We ran DFT (PBEsol) on TiAgRb2F6 (Fm-3m, cubic) and found that its calculated Eg is 0.00 eV.
Experiment gives TiCdO3 (Pnma) a band gap of 2.8 eV (powder, diffuse reflectance). We ran r2SCAN meta-GGA on perovskite TiCdO3 (Pnma, orthorhombic) and found that its calculated Eg is 2.63 eV.
When PtCs2Br6 (Fm-3m) is measured, the optical gap is 1.88 eV (powder). When PtCs2Br6 (Fm-3m, cubic) is calculated with HSE06@PBE, the calculated Eg is 2.47 eV.
We ran r2SCAN0 on AuKO2 (Cmcm, orthorhombic) and found that its calculated Eg is 4.22 eV.
When SiPb (P63mc) (on the lattice of SiIn) is calculated with DFT (PBE), the calculated Eg is 0.00 eV.
When Au6Cs4S5 (P31m, trigonal) (uniaxial strain ∥ [0001]: +1%) is calculated with HSE06@PBE, the calculated Eg is 3.12 eV.
When TiSiO4 (Cmmm) is calculated with RPBE, the calculated Eg is 1.13 eV.
Measurements on (In0.25Ga0.75)2O3 (alloy) find a band gap of 4.55 eV (film). When InGa3O6 (R3) (+2% biaxial strain in the (0001) plane) is calculated with GLLB-SC, the calculated Eg is 4.13 eV.
Measurements on unstrained Cs3Sb (DO3, Fm-3m) find a band gap of 1.6 eV. When cubic Cs3Sb (uniaxial strain ∥ [110]: -1%) is calculated with PBE+rVV10L, the calculated Eg is 0.57 eV.
Experiment gives unstrained InCuSe2 (chalcopyrite, I-42d) a band gap of 1.01 eV (quoted experimental gap-composition relation). When chalcopyrite InCuSe2 (+2.4% [110] uniaxial strain, lateral dimensions fixed) is calculated with HSE06 hybrid DFT, the calculated Eg is 0.67 eV.
When L10 ZnPd (P4/mmm, tetragonal) (+1.6% [001] uniaxial strain, lateral dimensions fixed) is calculated with DFT (PBE), the calculated Eg is 0.00 eV.
When TiHfB2 (P2_1/m, monoclinic) is calculated with DFT-LDA, the calculated Eg is 0.00 eV.